Calculated properties

## chalcopyrite silver gallium selenide, (110) facet, 4.2 Å thick
PBE0@PBE results
E_vac − E_CBM: 3.2 eV

## tetragonal lanthanum oxychloride (P4/nmm), (100) facet, 6.2 Å thick
WC results
E_vac − E_CBM: 1.5 eV

## trigonal BeZn3S3Se (P3m1), (11-20) facet, 7.5 Å thick
HSE03 results
calculated band gap Eg: 3.6 eV

## stishovite (silica) (P4_2/mnm), fluorine-on-oxygen substitution, site fraction 1/16
r²SCAN results
unit cell dimension a: 4.257 angstrom
lattice parameter c: 2.698 angstrom
⟨d⟩ from the doped site to its 3 NNs: 1.981 angstrom
ΔV_atom/V_atom: 4.482 %

## monoclinic Ba2SrTi3O9 (Cm), tantalum-on-titanium substitution (site 3 of 3), site fraction 1/6
GGA-PBE results
energy of substitution: 0.5 eV

## monoclinic WMoS2Te2 (Pm), two-dimensional crystal, 2L
PBE+D3(BJ) results
density of states N(E) averaged over approximately EF ± 0.2 eV: 0.252 states/eV per atom

## NbP (I41md), (110) surface, 10.6 Å film
r²SCAN results
vacuum work function: 3.8 eV

## perovskite yttrium chromite
RPBE results
remark: not the ground state
maximum local spin moment: 2.738 μB
experiment: ordered moment = 2.45 μB (orthorhombic perovskite, for Cr, 12 K, neutron powder diffraction)

## tetragonal Li2GaPTe (P4/mmm), (110) facet, 7.6 Å thick
GGA-PBEsol results
surface energy per unit area: 0.4 J/m2

## Si4Ge3C (P-43m)
SCAN results
density of states N(E) averaged over approximately EF ± 0.4 eV: 0.058 states/eV per atom

## PtNiSi (I-4m2)
GGA-PBE results
remark: without LO-TO splitting
highest-frequency Γ mode without LO–TO splitting: 355 1/cm

## monoclinic AlGaO3
GGA-PBE results
average distance d_avg from Al to the 4 nearest atoms: 1.787 angstrom